DFT results

Within PBEsol, tetragonal BiAgCs2IBr5 in I4mm is found to have a CBM effective mass of 0.26 m0. Within HSE06, wurtzite InN in P63mc (-1.5% uniaxial strain along [0001]) (remark: doubtful: the step to a band edge, which was taken from another method's bands, may not hold here) is found to have a computed bandgap of 0.4 eV. Experimentally, unstrained InN (P63mc) has a band gap of 0.7 eV (approximate). AlB2-type CrB2 was studied in AM05 (remark: doubtful), where its volume equals 7 Å³ per atom. In experiments on CrB2 (P6/mmm), the volume is 7.82 Å³/atom (diffraction). Within HSE06, trigonal Al2NP in P3m1 is found to have a computed bandgap of 0.2 eV. tetragonal TiSnPb2O6 in P4/mmm was studied in SevenNet-l3i5 (machine-learned potential), where its elastic constant C44 equals 72.40 GPa. tetragonal PbSn2Si in P-4m2 was studied in LDA, where its formation enthalpy equals 0.2 eV/atom. Within PET-MAD-S 1.6 (machine-learned potential), hexagonal ScB2N3 in P-6m2 (remark: doubtful: it includes the strain energy of another functional's geometry) is found to have a formation enthalpy of 0.2 eV/atom. Within r2SCAN, orthorhombic NbHf2TiSi8 in Pmm2 is found to have a D_calc of 6.514 g cm⁻³, an average nearest-neighbor distance ⟨dNN⟩ of 2.529 angstrom, a unit-cell edge length a of 3.590 angstrom, a lattice constant b of 3.615 angstrom, a unit-cell parameter c of 14.19 angstrom and a mean distance between the hafnium site and the 10 closest atoms of 2.764 angstrom.